Calculated properties

[DFT (PBEsol)] HfSi (hafnium monosilicide) in Cmmm, orthorhombic: DOS within ~0.2 eV of EF = 0.407 states/eV per atom
[CHGNet 0.3.0 (machine-learned potential)] β-Si3N4 in P63/m, -2% uniaxial strain along [1-100]: strain energy per atom = 2.973 meV atom⁻¹, uniaxial tensile stress (negative in compression) = -4.392 GPa
[r²SCAN+rVV10] LiB (lithium monoboride) in P6₃/mmc, hexagonal: DOS within ~0.2 eV of EF = 0.142 states/eV per atom
[DFT (PBE)] RuAsP in Pmn2₁, orthorhombic, [001] axis strained uniaxially by -1.5% (remark: without LO-TO splitting): maximum zone-center phonon frequency (no LO-TO splitting) = 447 cm^-1
[SevenNet-l3i5 (machine-learned potential)] NiCoF₄ in P2₁/c, monoclinic, [010] axis strained uniaxially by -0.75%: strain energy per atom = 0.108 meV atom⁻¹, uniaxial tensile stress (negative in compression) = -0.389 GPa
[DFT (PBE)] NiCo₃Si₈ in R-3m, rhombohedral, [11-20] axis strained uniaxially by +1%: volume per atom = 13.0 Å³/atom
[hybrid DFT (HSE06)] NdS in Fm-3m, -2.4% uniaxial strain along [001]: highest spin moment of any atom = 3.033 μB
[GFN1-xTB (tight binding)] SiC (silicon carbide) in P6₃/mmc, hexagonal: volume per atom = 17.4 Å³/atom [measured: SiC (R3m): volume = 10.36 Å³/atom (diffraction)]
[vdW-DF-C09] calcite-type AlBO3 in R-3c, +3% biaxial strain in the (0001) plane: theoretical minimum vertical band gap = 5.654 eV
[PBE+U] V₂NiSr₄O₁₀ in I4/mmm, tetragonal: theoretical band gap on the k-point mesh, which may exceed the true gap (0 if below 0.1 eV) = 0.00 eV
[hybrid DFT (HSE06)] GeSc₂Sb₂Te₇ in P-3m1, trigonal (remark: doubtful: the gap is so narrow that the bands may be crossed or inverted): theoretical bandgap energy = 0.13 eV
[HSE06@PBE] KCsSiF₆ in F-43m, cubic, [110] axis strained uniaxially by +1.5%: theoretical minimum vertical band gap = 9.401 eV